Calculated properties

DFT (PBEsol) run on CaAg2In (I4/mmm) finished: mean atomic volume = 20.8 Å³/atom
PET-OMat-S (machine-learned potential) run on Rb2TlInTe2 (Pm) finished: mean atomic volume = 44.3 Å³/atom
PET-MAD-S 1.6+D3(BJ) (machine-learned potential) run on Sc2InGaN4 (Cmmm), +2.4% isotropic strain within the (100) plane finished: mean atomic volume = 11.5 Å³/atom
DFT (PBEsol) run on Cd4SrO5 (I4/m) finished: mean atomic volume = 13.6 Å³/atom
TPSS run on Ca2AgY (P4mm) finished: mean atomic volume = 31.9 Å³/atom
r2SCAN+rVV10 run on TaAlRu4 (F-43m) finished: mean atomic volume = 14.9 Å³/atom
rVV10 run on Sn3Se2 (I4/mmm) finished: mean atomic volume = 29.4 Å³/atom
MS1 run on CsLiHgSe2 (I-4m2) finished: mean atomic volume = 29.4 Å³/atom
rVV10 run on 1T-NbTe2 finished: mean atomic volume = 27.9 Å³/atom; vs experiment: NbTe2 (C2/m): volume 26.20 Å³/atom (diffraction)
DFT (PBEsol) run on MgYNO (Pmc2_1) finished: mean atomic volume = 14.2 Å³/atom
DFT (PBEsol) run on V4Rh4ZnIn3 (I4mm) finished: mean atomic volume = 15.7 Å³/atom
PET-OMat-S (machine-learned potential) run on Nb3MoCo2 (Fmm2) finished: mean atomic volume = 15.3 Å³/atom